DFT results

Compound  Symmetry  Theory  Result  observed
BSCl  P6$_3$mc  r2SCAN+rVV10  density ρ 2.60 g/cm³; formation energy with respect to competing phases 47 meV per atom; cohesive energy of the solid 4.30 eV atom⁻¹  -
La$_3$PS$_2$  Immm  DFT (r2SCAN)  density ρ 5.38 g/cm³; formation energy with respect to competing phases -3 meV per atom; cohesive energy of the solid 5.79 eV atom⁻¹; DOS at the Fermi level 0.42 per eV per atom  -
AgTe2Tm  No. 164  a model fitted to full electron-phonon transport (PBEsol, on bands fitted to HSE06's)  peak thermoelectric power factor for hole doping 15 μW/(cm K²)  -
BeCl$_2$  Cmce  HSE06+D3  volume 17.1 Å^3/atom  BeCl2 (Ibam): volume 22.58 Å³/atom (diffraction)